r²SCAN predicts that AlB₂GaN₄ [No. 8] has a volume of 8.3 Å³/atom.
PET-OMAD-S (machine-learned potential) gives ordered BeSe₀.₂₅Te₀.₇₅ [No. 115] (under an applied pressure of 4 GPa) a volume of 19.6 Å³/atom.
Measurements on CdS (P63mc) find a volume of 25.12 Å³/atom (diffraction). DFT-LDA gives wurtzite CdS a volume of 24.1 Å³/atom.
HSE12 gives InLi₂Ru [No. 216] a volume of 15.2 Å³/atom.
SevenNet-l3i5 (machine-learned potential) predicts that ordered Mg₀.₇₅Hg₀.₂₅Te [No. 65] has a volume of 27.7 Å³/atom.
r²SCAN gives Ca2VO4 [I4/mmm] a volume of 11.8 Å³/atom.
In the lab, Ni3Sn (P63/mmc) shows a volume of 12.89 Å³/atom (diffraction). r2SCAN+SOC gives hexagonal Ni₃Sn a volume of 12.5 Å³/atom.
r²SCAN predicts that SnSrTe₄Tl₂ [No. 121] has a volume of 35.5 Å³/atom.
GGA-PBEsol gives Pb3SiGe4 [Amm2] a volume of 28.8 Å³/atom.
PET-OMAD-S (machine-learned potential) gives C₂GeV₄Zn [No. 187] a volume of 11.5 Å³/atom.
r2SCAN+SOC gives Ti4GaC2P [P-6m2] a volume of 13.1 Å³/atom.
r²SCAN gives half-Heusler FeSbTa [No. 216] ((111) in-plane biaxial strain of +1.6%) a volume of 17.6 Å³/atom.
MS-PBEl gives IrCuAl4 [I422] a volume of 15.1 Å³/atom.
LAK gives BeS₂Zn [No. 115] (under uniaxial strain of +1.5% in the [001] direction) a volume of 17.5 Å³/atom.
HSE predicts that In₂Pd₃Zn [No. 123] has a volume of 16.4 Å³/atom.
DFT-LDA predicts that BrI₂Sc [No. 12] has a volume of 32.4 Å³/atom.
In the lab, BaO3Sn (Pm-3m) shows a volume of 13.87 Å³/atom (diffraction). HSE predicts that cubic perovskite BaO₃Sn has a volume of 14.0 Å³/atom.
optB88-vdW gives AlInS₆Y₂ [No. 146] a volume of 22.6 Å³/atom.
r²SCAN predicts that LuMgZn [No. 189] has a volume of 21.3 Å³/atom.
HSE gives YGe3 [Cmcm] (-2% uniaxial strain along [010]) a volume of 20.3 Å³/atom.
GGA-PBEsol gives Mg2Zn2S3Te [Amm2] (-3.6% uniaxial strain along [010]) a volume of 22.7 Å³/atom.
r2SCAN+D3(BJ) predicts that HfZrSe2Te2 [Cm] has a volume of 28.1 Å³/atom.
GGA-PBEsol gives Cu₂Ga₂YZr [No. 187] a volume of 17.4 Å³/atom.
r²SCAN predicts that NiP₃Si₂ [No. 44] has a volume of 17.1 Å³/atom.